DFT results

We ran DFT-PBE on Ca2TiNbO6 (P4/mmm) and found that its heat of formation is -3.00 eV/atom. We ran DFT-PBE on GeSi2N4 (#11) (+2.4% uniaxial strain along [001]) and found that its cell volume per atom is 11.4 Å^3/atom. When orthorhombic tridymite (silicon(IV) oxide) (#20) is calculated with RPBE, the calculated band gap Eg is 6.16 eV. In experiments on SiO2 (amorphous, fused silica), the band gap is 9.0 eV (298 K). We ran DFT (LDA) on Hf3ZrSe8 (#12) and found that its cell volume per atom is 23.6 Å^3/atom. When SrTiNi2Zn (#38) (-2% biaxial strain in the (001) plane) is calculated with DFT-r2SCAN, the cell volume per atom is 18.0 Å^3/atom. When rhombohedral perovskite lanthanum aluminum oxide is calculated with DFT-PBE, the electron effective mass is 0.85 m₀. When Li2NbBiO6 (#148) (+2.25% biaxial strain in the (0001) plane, other dimensions held) is calculated with SCAN, the electron effective mass is 0.67 m₀. We ran rVV10 on ZrSn3Se8 (#164) (-1.5% biaxial strain in the (0001) plane) and found that its energy relative to the unstrained structure is 4.216 meV/atom and its mean in-plane stress (negative in compression) is -1.720 GPa. We ran LDA (VWN) on 2H-InCuO2 (at 3 GPa) and found that its electron effective mass is 0.47 m₀. We ran DFT-PBE on InGaNSb (#6) (remark: doubtful: it includes the strain energy of another functional's geometry) and found that its heat of formation is 0.16 eV/atom. We ran DFT-r2SCAN on NbPtS4 (P2/m) (remark: doubtful: it includes the strain energy of another functional's geometry) and found that its heat of formation is -0.68 eV/atom. When a sheet of SnGeSSe (-1% uniaxial strain along a shortest lattice vector) is calculated with PET-OMat-S (machine-learned potential), the energy relative to the unstrained structure is 0.280 meV/atom and the uniaxial stress (tension positive) is -0.391 N/m. When MgLa2WO6 (#148) (+1.2% biaxial strain in the (11-20) plane) is calculated with PET-OMat-S (machine-learned potential), the cell volume per atom is 13.1 Å^3/atom. When HfGe (#63) is calculated with rSCAN, the calculated band gap Eg is 0.00 eV. In experiments on HfGe (Pnma), the band gap is 0 eV (metallic, no gap). When t-hafnium dioxide (+1.5% shear strain between [100] and [001]) is calculated with PET-OMAD-S (machine-learned potential), the lowest zone-centre optic mode frequency (negative when imaginary) is 89.51 1/cm. When Ti2SiV (P4/mmm) is calculated with DFT-PBEsol, the heat of formation is -0.46 eV/atom. When TiRuPt2Si8 (#65) (at 12 GPa) is calculated with DFT-PBEsol, the DOS within ~0.4 eV of EF is 0.333 states/eV per atom. When KCu4Se3 (P4/mmm) (-1.2% uniaxial strain along [100]) is calculated with DFT-PBEsol, the DOS within ~0.2 eV of EF is 0.391 states/eV per atom, the energy relative to the unstrained structure is 0.430 meV/atom and the axial stress under uniaxial loading (tensile positive) is -0.590 GPa. We ran HSE06@PBE on LuGaAl2O6 (#146) and found that its calculated Eg (direct) is 5.988 eV. We ran revPBE on Ca2CoAg (#123) (+2% biaxial strain in the (001) plane) and found that its cell volume per atom is 24.1 Å^3/atom. When CuAgTa2O6 (#155) is calculated with DFT-PBE, the electron effective mass is 0.60 m₀. We ran DFT-r2SCAN on LiPbTiH6 (F-43m) and found that its total magnetic moment per atom is 0.09 μB/atom. We ran PET-MAD-S 1.6 (machine-learned potential) on Li2Zn3Te4 (P-43m) (-1.6% biaxial strain in the (111) plane) and found that its cell volume per atom is 26.0 Å^3/atom. When cubic spinel V2AlO4 is calculated with DFT (LDA), the heat of formation is -2.71 eV/atom.